First-principles data

formula, symmetry, case, theory, remark, result, experiment
Pt2AgZn, "Pmmm, orthorhombic", ε_biax = +2% in the (100) plane, r²SCAN, -, "density of states within about 0.2 eV of the Fermi level 0.334 states/eV per atom; mean Fermi velocity 8.327 10⁵ m/s; mean in-plane stress, positive in tension 4.657 GPa", -
Sb2GaAs3, "P3m1, trigonal", -, DFT-LDA, -, formation energy 0.1 eV per atom, -
YSc2GaN4, "R-3m, rhombohedral", -, TPSS, -, formation energy -1.4 eV per atom, -
ordered Na0.75Li0.25S, "P-6m2, hexagonal", -1% [0001] uniaxial strain, GGA-PBEsol, without LO-TO splitting, highest zone-center phonon frequency 468 cm⁻¹, -
ordered TiGe0.5Si1.5, "C222, orthorhombic", sheared by +5.4% between the [010] and [001] axes, GGA-PBEsol, -, density of states within about 0.4 eV of the Fermi level 0.363 states/eV per atom; energy relative to the unstrained cell 10.43 meV/atom; shear stress 4.253 GPa, -
GaTe, -, "nanosheet, in-plane εxx = εyy = +3%", r²SCAN, -, "energy relative to the unstrained cell 15.18 meV/atom; mean in-plane stress, positive in tension 2.142 N/m", -
Zr3NiSi4, "Pm, monoclinic", lattice fixed to that of Zr3TiSi4, GGA-PBEsol, -, mean distance to the nearest neighbour 2.520 Å; mean distance from the Ni site to its 7 nearest neighbours 2.670 Å, -
WCoCu, "P3112, trigonal", -, BLYP, -, formation energy 0.2 eV per atom, -
Bi2Mn2O3Se2, "I4/mmm, tetragonal", +3% [100] uniaxial strain, HSE, not the ground state, net magnetic moment 1.1 μB per atom, -
HfN, "P63/mmc, hexagonal", -, r²SCAN, doubtful, mean Fermi velocity 5.138 10⁵ m/s, -
L10 IrMn, "P4/mmm, tetragonal", -, SevenNet-l3i5 (machine-learned potential), -, volume 13 Å³ per atom, volume 13.53 Å³/atom (diffraction)
HfSiO4, "Fmmm, orthorhombic", -, MACE-MPA-0 (machine-learned potential), -, formation energy -3.1 eV per atom, "HfSiO4 (hafnon (zircon structure), I41/amd): formation enthalpy -2050.6 kJ/mol, or -3.5422 eV/atom (298 K, drop solution calorimetry)"
ordered WS1.5Se0.5, -, "nanosheet, -1.5% uniaxial strain along the shortest lattice vector", GFN1-xTB (tight binding), -, mean electron effective mass 0.44 electron masses, -
Rb3Co2NiF9, R-3m, -, PBE+U, -, volume 16 Å³ per atom, -
ordered Si0.5Ge0.5, "P2/c, monoclinic", -, GGA-PBE, -, lattice constant a 2.773 Å; lattice constant b 7.120 Å; lattice constant c 3.780 Å; density 4.826 g/cm³; mean distance to the nearest neighbour 2.535 Å; β of the conventional cell 111.7 °, -
Mg5Zn2O7, R-3m, +1.5% uniaxial strain along [11-20], GGA-PBEsol, -, "energy relative to the unstrained cell 1.637 meV/atom; uniaxial stress, positive in tension 3.879 GPa", -
B3 MgSe, -, -, GGA-PBEsol, -, static dielectric constant 7, -
MgSiO3, "Cm, monoclinic", -, r²SCAN, doubtful, hole mass (harmonic mean over directions) 1.637 m_e, -
WTiSSe3, "P3m1, trigonal", ε_biax = +2% in the (0001) plane, GFN1-xTB (tight binding), -, calculated band gap 0.0 eV, -
LiInPI, "R3m, rhombohedral", at 2 GPa, GGA-PBEsol, -, mean electron effective mass 0.39 electron masses, -
bcc Na, -, -, r²SCAN, -, density of states within about 0.2 eV of the Fermi level 0.450 states/eV per atom; mean Fermi velocity 11.10 10⁵ m/s, -
PbSi11, "P3m1, trigonal", -, DFT-LDA, doubtful, density of states within about 0.4 eV of the Fermi level 0.086 states/eV per atom, -
InCl3, -, nanosheet, GGA-PBE, -, electron affinity 4.2 eV, -
LiAgCl2, "P4/mmm, tetragonal", -, GGA-PBEsol, -, volume 18 Å³ per atom, -
HfSn3Te8, "R-3m, rhombohedral", -, MACE-MPA-0 (machine-learned potential), -, volume 35 Å³ per atom, -
AlB2-type YB2, -, +2% biaxial (0001) strain at constant perpendicular cell length, GGA-PBE, -, mean distance to the nearest neighbour 2.206 Å; shortest distance from B to its first shell of neighbours 1.941 Å; longest distance from B to its first shell of neighbours 1.941 Å, -
ZrMoN2, "R-3m, rhombohedral", at 20 GPa, GGA-PBE, -, calculated band gap 0.0 eV, -
Rh6B2Sn5, "P-62m, hexagonal", +0.8% [11-20] uniaxial strain, GGA-PBEsol, -, lattice constant a 6.578 Å; lattice constant c 5.541 Å; density 9.804 g/cm³; mean distance to the nearest neighbour 2.378 Å; shortest distance from Sn to its first shell of neighbours 2.655 Å; longest distance from Sn to its first shell of neighbours 2.868 Å, "unstrained Rh6B2Sn5 (P-62m): a = 6.548, c = 5.573 Å"
Co2OS, "P-4m2, tetragonal", spin-unpolarized, PBE+U, doubtful: it includes the strain energy of another functional's geometry, energy relative to the ferromagnetic start 242.6 meV per Co atom, -
CdI2-type PtSe2, -, -, rev-vdW-DF2, without LO-TO splitting, highest zone-center phonon frequency 213 cm⁻¹, -
ordered Cd0.5Hg0.5S0.5Se0.5, "P3m1, trigonal", -, GGA-PBE, doubtful, elastic constant C44 12.21 GPa; Poisson's ratio (Hill average) 0.363; longitudinal speed of sound in a polycrystal 3.253 km/s; transverse speed of sound in a polycrystal 1.509 km/s; elastic Debye temperature 165.8 K, -
SnGe4Si7, "Cm, monoclinic", +2.25% axial strain along [010] at fixed cross-section, DFT-LDA, -, hole mass (harmonic mean over directions) 0.149 m_e, -